First-principles data

With r2SCAN meta-GGA, we obtain for CsPt₄Al₄ (I422, no. 97) a formation energy per atom of -0.75 eV/atom. With r2SCAN+rVV10, we obtain for GaCr8Te16 (P-3m1) a formation energy per atom of -0.37 eV/atom. Calculations on Ti₁₂Tl₅C₈ (P6̄m2, no. 187) with r2SCAN meta-GGA yield a formation energy per atom of -0.74 eV/atom. Calculations on α-quartz SiO₂ (P3₁21, no. 152) with r2SCAN meta-GGA yield a formation energy per atom of -3.02 eV/atom. When it is measured, the formation enthalpy is -910.6 kJ/mol (298.15 K, CODATA key value). With r2SCAN+rVV10, we obtain for SrBe4SnO7 (P63mc) a formation energy per atom of -2.88 eV/atom. With r2SCAN meta-GGA, we obtain for NaZr₈TaC₈Sb₂ (R3̄m, no. 166) a formation energy per atom of -0.89 eV/atom. Calculations on Zr₃Si₂C₂ (P3̄m1, no. 164) with DFT (PBEsol) yield a formation energy per atom of -0.68 eV/atom. With r2SCAN meta-GGA, we obtain for Pb7PtCr8O32 (P1) a formation energy per atom of -1.68 eV/atom. Calculations on LaNbO₄ (I4₁/amd, no. 141) with r2SCAN meta-GGA yield a formation energy per atom of -3.35 eV/atom. With PBE0, we obtain for K2NiF4-type Ca2SiO4 (I4/mmm) a formation energy per atom of -3.01 eV/atom. Experiment gives Ca2SiO4 (β, P21/c) a formation enthalpy of -2308.5 kJ/mol (298 K). Calculations on Ti₄AlB₅ (Cmcm, no. 63) with DFT-LDA yield a formation energy per atom of -0.93 eV/atom. With r2SCAN meta-GGA, we obtain for Cr₃Sn₄Sb₃O₂₀ (Cmm2, no. 35) a formation energy per atom of -1.92 eV/atom.